First-principles data

hexagonal BaYbSi4N7 (space group P63mc) / r2SCAN / net magnetization: 0.08 μB/atom
Y3IrO7 (space group P21/m) / r2SCAN / net magnetization: 0.00 μB/atom
KFe2S3 (space group Cmcm) / r2SCAN / net magnetization: 0.00 μB/atom
monoclinic CoV2S4 (space group C2/m) / r2SCAN / net magnetization: 0.14 μB/atom
monoclinic ZnW2O6 (space group Cc) / r2SCAN+U / net magnetization: 0.11 μB/atom
Mn3V2O8 (space group Cmce) / r2SCAN+U / net magnetization: 0.38 μB/atom
Ca2TaMoO6 (space group C2/m) / r2SCAN+U / net magnetization: 0.00 μB/atom
orthorhombic CsFe2Se3 (space group Cmcm) / r2SCAN+rVV10 / net magnetization: 0.00 μB/atom
tetragonal Sr2MnTeO6 (space group I4/m) / r2SCAN+U / net magnetization: 0.00 μB/atom
ZnV3O8 (space group Cm) / r2SCAN+U / net magnetization: 0.08 μB/atom
monoclinic Ti4V2O9 (space group Cc) / r2SCAN+U / net magnetization: 0.00 μB/atom
Sr3Fe2PdO9 (space group P-3m1) / r2SCAN+U / net magnetization: 0.56 μB/atom
cubic ZnCoFe4O8 (space group F-43m) / r2SCAN+U / net magnetization: 1.21 μB/atom; vs measured: Co0.5Zn0.5Fe2O4 (alloy, Fd-3m): saturation moment per atom 0.8286 μB (nanostructure, 4 K, VSM to 10 T)
hexagonal Tl3W2Cl9 (space group P63/mmc) / r2SCAN+U+rVV10 / net magnetization: 0.00 μB/atom
triclinic Sr3RuO6 (space group P1) / r2SCAN / net magnetization: 0.07 μB/atom
LaMoO4 (space group C2/c) / r2SCAN+U / net magnetization: 0.00 μB/atom
tetragonal copper manganese arsenide / r2SCAN / net magnetization: 0.00 μB/atom
orthorhombic VSn2 (space group Fddd) / r2SCAN / net magnetization: 0.00 μB/atom
rhombohedral VSiF6 (space group R-3) / r2SCAN+U / net magnetization: 0.38 μB/atom
triclinic Ce(H2PO2)3·H2O (space group P-1) / r2SCAN+rVV10 / net magnetization: 0.05 μB/atom
MnAlCr4S8 (space group F-43m) / r2SCAN / net magnetization: 0.57 μB/atom
rhombohedral PbNiF6 (space group R-3) / r2SCAN+U / net magnetization: 0.00 μB/atom
monoclinic V2Cr2C3 (space group C2/m) / r2SCAN / net magnetization: 0.00 μB/atom
triclinic Au(AsF6)2 (space group P-1) / r2SCAN+rVV10 / net magnetization: 0.00 μB/atom
monoclinic NaMn(SeO4)2 (space group C2/m) / r2SCAN / net magnetization: 0.00 μB/atom
orthorhombic Ca2NiCoN2 (space group Pmmm) / r2SCAN / net magnetization: 0.00 μB/atom
tetragonal HfVGe (space group P4/nmm) / r2SCAN / net magnetization: 0.00 μB/atom
triclinic AgSO4·H2O (space group P-1) / r2SCAN+rVV10 / net magnetization: 0.00 μB/atom
FeOTe (space group Pmma) / r2SCAN+rVV10 / net magnetization: 0.00 μB/atom
tetragonal CrVAsO6 (space group P42nm) / r2SCAN+U / net magnetization: 0.00 μB/atom
monoclinic NiFe2(PO4)2 (space group P21/c) / r2SCAN+U / net magnetization: 0.15 μB/atom
monoclinic Mn3Ga2O8 (space group C2/m) / r2SCAN+U / net magnetization: 0.00 μB/atom